TM run on trigonal Cl2Mg2Se (P-3m1, trigonal) (remark: doubtful: it includes the strain energy of another functional's geometry) finished: formation energy per atom = -1.7 eV atom⁻¹
r²SCAN+rVV10 run on layered LiCoO2 (R-3m) finished: average volume per atom = 8 Å3/atom [measured: volume 8.06 Å³/atom (diffraction)]